Simulation summary

r2SCAN predicts that Al5As3Sb2 (R3m) has a density of 3.939 g/cm^3, an average nearest-neighbour interatomic distance of 2.502 Å, a unit-cell parameter a of 4.155 Å and an average of the 4 shortest interatomic distances from the Al site of 2.549 Å.
r2SCAN gives CsRbNa2TiTe4 (P2) a density of 3.566 g/cm^3, an average nearest-neighbour interatomic distance of 3.000 Å, a unit-cell parameter a of 7.207 Å, a unit-cell parameter b of 7.136 Å, a c-axis length of 8.138 Å and a conventional-cell β of 113.8 degrees.
HSE06 gives HgBe2ZnS2Se2 (Cmm2) a density of 5.330 g/cm^3, an average nearest-neighbour interatomic distance of 2.261 Å, a unit-cell parameter a of 7.491 Å, a unit-cell parameter b of 7.608 Å, a c-axis length of 5.533 Å and a mean interatomic distance between zinc and its 4 nearest neighbouring atoms of 2.416 Å.
r2SCAN predicts that Zr2Cd3 (P4/nmm) has a density of 8.048 g/cm^3, an average nearest-neighbour interatomic distance of 3.059 Å, a unit-cell parameter a of 3.180 Å, a c-axis length of 21.21 Å and an average first-shell bond length around the Cd site of 3.165 Å.
PBEsol gives Nb2Ni3Pt (C2) a density of 11.47 g/cm^3, an average nearest-neighbour interatomic distance of 2.620 Å, a unit-cell parameter a of 4.600 Å, a unit-cell parameter b of 8.031 Å, a c-axis length of 4.589 Å and a conventional-cell β of 107.9 degrees.
r2SCAN gives SrPt3Zn2 (P6/mmm) a density of 12.29 g/cm^3, an average nearest-neighbour interatomic distance of 2.681 Å, a unit-cell parameter a of 5.601 Å, a c-axis length of 3.997 Å and an average of the 8 shortest interatomic distances from the Pt site of 2.686 Å.
r2SCAN predicts that Ge5C (Imm2) has a density of 5.556 g/cm^3, an average nearest-neighbour interatomic distance of 2.159 Å, a unit-cell parameter a of 3.740 Å, a unit-cell parameter b of 11.27 Å, a c-axis length of 5.323 Å and a mean shortest distance from Ge to any other atom of 2.192 Å.
r2SCAN gives Pt2Zn5Au (I4/mmm) a density of 12.96 g/cm^3, an average nearest-neighbour interatomic distance of 2.657 Å, a unit-cell parameter a of 4.025 Å, a c-axis length of 14.45 Å, a mean interatomic distance between gold and its 12 nearest neighbouring atoms of 2.788 Å and a mean interatomic distance between zinc and its 12 nearest neighbouring atoms of 2.760 Å.
r2SCAN predicts that AlRhH6 (R-3m) has a density of 4.207 g/cm^3, an average nearest-neighbour interatomic distance of 1.695 Å, a unit-cell parameter a of 4.031 Å, a c-axis length of 11.44 Å and an average of the 12 shortest interatomic distances from the Al site of 2.220 Å.
r2SCAN gives Mo5Al (Cmmm) a density of 9.089 g/cm^3, an average nearest-neighbour interatomic distance of 2.695 Å, a unit-cell parameter a of 4.401 Å, a unit-cell parameter b of 13.19 Å, a c-axis length of 3.191 Å and an average first-shell bond length around the Mo site of 2.873 Å.
HSE06 gives SrAl2S4 (I422) a density of 2.704 g/cm^3, an average nearest-neighbour interatomic distance of 2.388 Å, a unit-cell parameter a of 7.499 Å, a c-axis length of 5.893 Å and an average of the 8 shortest interatomic distances from the Sr site of 3.176 Å.
r2SCAN gives TiNi2Pb (Fm-3m) a density of 10.57 g/cm^3, an average nearest-neighbour interatomic distance of 2.669 Å, a unit-cell parameter a of 6.163 Å and an average of the 8 shortest interatomic distances from the Pb site of 2.669 Å.
HSE06 predicts that TiMnRhGe (F-43m) ((001) biaxial strain, ε = -0.8%) has a density of 8.964 g/cm^3, an average nearest-neighbour interatomic distance of 2.559 Å, a d_min(Ge–first shell) of 2.559 Å, a maximum distance from Ge to its first-shell neighbors of 2.559 Å and an out-of-plane strain ε⊥ for the (001) orientation of 0.599 %.
r2SCAN gives La2CuNi2 (Immm) a density of 7.787 g/cm^3, an average nearest-neighbour interatomic distance of 2.668 Å, a unit-cell parameter a of 4.443 Å, a unit-cell parameter b of 5.248 Å, a c-axis length of 8.390 Å and an average of the 4 shortest interatomic distances from the Cu site of 2.555 Å.
r2SCAN gives CaHfAu2 (P4/mmm) a density of 11.77 g/cm^3, an average nearest-neighbour interatomic distance of 2.959 Å, a unit-cell parameter a of 3.458 Å, a c-axis length of 7.225 Å and an average of the 5 shortest interatomic distances from the Au site of 2.896 Å.
PBEsol gives LaAg2Si2 (I4/mmm) a density of 7.147 g/cm^3, an average nearest-neighbour interatomic distance of 2.615 Å, a unit-cell parameter a of 4.259 Å, a c-axis length of 10.53 Å and an average of the 16 shortest interatomic distances from the La site of 3.308 Å. In experiments on LaAg2Si2 (I4/mmm), a = 4.295, c = 10.64 Å (diffraction).
PBEsol gives Bi2S3 (R-3c) a density of 6.282 g/cm^3, an average nearest-neighbour interatomic distance of 2.786 Å, a unit-cell parameter a of 7.123 Å, a c-axis length of 18.56 Å and an average of the 8 shortest interatomic distances from the S site of 3.238 Å. Measurements on Bi2S3 (bismuthinite, Pnma) find a density of 6.78 g/cm³ (natural mineral).
r2SCAN gives MgZn5S6 (P3m1) a density of 3.745 g/cm^3, an average nearest-neighbour interatomic distance of 2.343 Å, a unit-cell parameter a of 3.837 Å, a c-axis length of 18.90 Å and an average of the 4 shortest interatomic distances from the S site of 2.354 Å.
r2SCAN predicts that CaBeSi2N4 (I-4) has a density of 3.240 g/cm^3, an average nearest-neighbour interatomic distance of 1.832 Å, a unit-cell parameter a of 4.668 Å, a c-axis length of 7.589 Å and an average of the 4 shortest interatomic distances from the Be site of 1.940 Å.
r2SCAN gives NbCo2B4 (Immm) a density of 7.191 g/cm^3, an average nearest-neighbour interatomic distance of 1.930 Å, a unit-cell parameter a of 3.032 Å, a unit-cell parameter b of 3.121 Å, a c-axis length of 12.40 Å and an average of the 12 shortest interatomic distances from the Nb site of 2.398 Å.
r2SCAN predicts that GaBNAs (Pmc21) has a density of 5.538 g/cm^3, an average nearest-neighbour interatomic distance of 1.823 Å, a unit-cell parameter a of 3.339 Å, a unit-cell parameter b of 5.849 Å, a c-axis length of 5.204 Å and an average of the 2 shortest interatomic distances from the As site of 2.113 Å.
PBEsol predicts that SrRhIrGe2 (I-4m2) has a density of 9.438 g/cm^3, an average nearest-neighbour interatomic distance of 2.610 Å, a unit-cell parameter a of 4.170 Å, a c-axis length of 10.69 Å and an average of the 4 shortest interatomic distances from the Rh site of 2.448 Å.
r2SCAN predicts that In5AlSb6 (R3) has a density of 5.397 g/cm^3, an average nearest-neighbour interatomic distance of 2.768 Å, a unit-cell parameter a of 7.923 Å, a c-axis length of 22.61 Å and an average first-shell bond length around the Sb site of 2.789 Å.
PBEsol predicts that Gd6Ga2CO (Fm-3m) has a density of 8.489 g/cm^3, an average nearest-neighbour interatomic distance of 2.577 Å, a unit-cell parameter a of 9.544 Å, a mean interatomic distance between oxygen and its 6 nearest neighbouring atoms of 2.397 Å and a mean interatomic distance between carbon and its 6 nearest neighbouring atoms of 2.374 Å.
r2SCAN predicts that NiRu3Cu8 (P-3m1) has a density of 10.02 g/cm^3, an average nearest-neighbour interatomic distance of 2.536 Å, a unit-cell parameter a of 5.126 Å, a c-axis length of 6.337 Å and an average of the 12 shortest interatomic distances from the Ru site of 2.588 Å.
r2SCAN predicts that TiZn (P4/nmm) has a density of 6.103 g/cm^3, an average nearest-neighbour interatomic distance of 2.696 Å, a unit-cell parameter a of 2.866 Å, a c-axis length of 7.501 Å and an average of the 12 shortest interatomic distances from the Zn site of 2.753 Å.
r2SCAN gives Hf2AgNi (Amm2) a density of 12.11 g/cm^3, an average nearest-neighbour interatomic distance of 2.673 Å, a unit-cell parameter a of 4.253 Å, a unit-cell parameter b of 3.264 Å, a c-axis length of 10.35 Å and an average of the 9 shortest interatomic distances from the Ag site of 2.802 Å.
r2SCAN predicts that In2PSb (R3m) has a density of 5.236 g/cm^3, an average nearest-neighbour interatomic distance of 2.650 Å, a unit-cell parameter a of 4.404 Å, a c-axis length of 43.32 Å and an average of the 4 shortest interatomic distances from the In site of 2.704 Å.
r2SCAN gives stannite Ag2ZnSiS4 a density of 4.373 g/cm^3, an average nearest-neighbour interatomic distance of 2.271 Å, a unit-cell parameter a of 5.254 Å, a c-axis length of 12.03 Å and an average of the 4 shortest interatomic distances from the Ag site of 2.547 Å. In experiments on Ag2ZnSiS4 (monoclinic, Pc), the density is 4.366 g/cm³ (calculated from X-ray cell).
r2SCAN predicts that NaTlInNbTe4 (I222) has a density of 5.643 g/cm^3, an average nearest-neighbour interatomic distance of 2.903 Å, a unit-cell parameter a of 7.803 Å, a unit-cell parameter b of 8.299 Å, a c-axis length of 8.593 Å and an average of the 14 shortest interatomic distances from the Na site of 3.862 Å.
r2SCAN gives SrPdF6 (Fm-3m) (+3% biaxial strain in the (001) plane) a density of 3.042 g/cm^3, an average nearest-neighbour interatomic distance of 1.975 Å, a d_min(F–first shell) of 1.909 Å, a maximum distance from F to its first-shell neighbors of 1.926 Å and an out-of-plane strain ε⊥ for the (001) orientation of -0.459 %.
r2SCAN gives Ba3As2 (P-3m1) a density of 4.882 g/cm^3, an average nearest-neighbour interatomic distance of 3.339 Å, a unit-cell parameter a of 5.581 Å, a c-axis length of 7.085 Å and an average of the 8 shortest interatomic distances from the As site of 3.454 Å. Experiment gives Ba3As2 (phase not stated) a density of 4.1 g/cm³ (288 K).